Q: What does r²SCAN give for In_Pb in zero-dimensional perovskite Cs4PbBr6 (1/4 substitution)?
A: The calculated largest energy gap near the Fermi level is 2.035 eV and the calculated HOMO-LUMO gap is 0.539 eV.
When undoped Cs4PbBr6 (R-3c) is measured, the optical gap is 3.94 eV (single crystal, 295 K, optical absorption).

Q: What does HSE06+D3 give for Al_In (site 2 of 2) in gamma-InSe (space group R3m, rhombohedral) (12.5% Al doping)?
A: The calculated largest energy gap near the Fermi level is 1.390 eV and the calculated HOMO-LUMO gap is 1.390 eV.
Experiment gives undoped InSe (γ, R3m) a band gap of 1.29 eV.